Computed values

Sr8Cr7MoO32 (space group P1, no. 1) | evGW0 | calculated band gap 5.83 eV
LiLa(CO3)2 (space group C2/c, no. 15) | G0W0 with spin-orbit coupling | calculated band gap 8.60 eV
Na3GdI6 (space group C2, no. 5) | r2SCAN+rVV10 | calculated band gap 2.60 eV
alpha-Zn3P2 (space group P42/nmc) | r²SCAN | calculated band gap 0.68 eV [experiment: band gap = 1.5 eV (tetragonal, direct)]
Al2GeSe (space group I-42d, no. 122) | DD-r2SCANH with spin-orbit coupling | calculated band gap 1.99 eV
monoclinic Cu2GeS3 (space group Cc) | DD-r2SCANH with spin-orbit coupling | calculated band gap 0.95 eV [experiment: band gap = 1.59 eV (exciton photoluminescence)]
YAlSe3 (space group Pm, no. 6) | HSE | calculated band gap 2.40 eV
SrMnZr7O16 (space group P1, no. 1) | r2SCAN0 | calculated band gap 6.18 eV
Zn12Ge5O20(CO4) (space group P1, no. 1) | r2SCANh | calculated band gap 3.59 eV
Sc2SeS2 (space group Immm, no. 71) | r2SCAN+rVV10 | calculated band gap 1.50 eV
LaGaSe2 (space group R-3m, no. 166) | DD-r2SCANH with spin-orbit coupling | calculated band gap 1.67 eV
silver indium molybdate (AgInMo2O8) (space group C2, no. 5) | HSE | calculated band gap 1.23 eV [experiment: AgInMo2O8 (phase not stated): optical gap = 2.25 eV (powder, nanostructure, hydrothermal nanosheets, UV-vis diffuse reflectance)]
ullmannite-type IrSbSe | DD-r2SCANH with spin-orbit coupling | calculated band gap 1.70 eV
Ca26ZnF54 (space group Fm-3m, no. 225) | HSE | calculated band gap 8.77 eV
YCo3Ga2 (space group P6/mmm, no. 191) | r²SCAN | calculated band gap 0.00 eV
Tb2Te3 (space group Fddd) | HSE (remark: 4f levels left out) | calculated band gap 1.06 eV
Ag2GeTe2S (space group Cmc21, no. 36) | r2SCAN+rVV10 | calculated band gap 0.24 eV
Mg2HgSe3 (space group Cc, no. 9) | G0W0 with spin-orbit coupling | calculated band gap 2.55 eV
AgGaSeS (space group Cc) | HSE | calculated band gap 1.85 eV [experiment: AgGaSeS (alloy, I-42d): band gap = 2.33 eV (nanostructure, UV-vis absorption edge extrapolation)]
Sr2MnSbO6 (space group I4/m, no. 87) | HSE | calculated band gap 1.98 eV
pyrochlore cadmium pyrotantalate | DD-r2SCANH with spin-orbit coupling | calculated band gap 4.22 eV [experiment: band gap = 3.35 eV]
ZnSnSbP (space group Cc, no. 9) | G0W0 with spin-orbit coupling | calculated band gap 0.75 eV
CaMg2P2 (space group P-3m1) | r²SCAN | calculated band gap 1.76 eV
Dy2FeN3 (space group Immm, no. 71) | HSE (remark: 4f levels left out) | calculated band gap 1.39 eV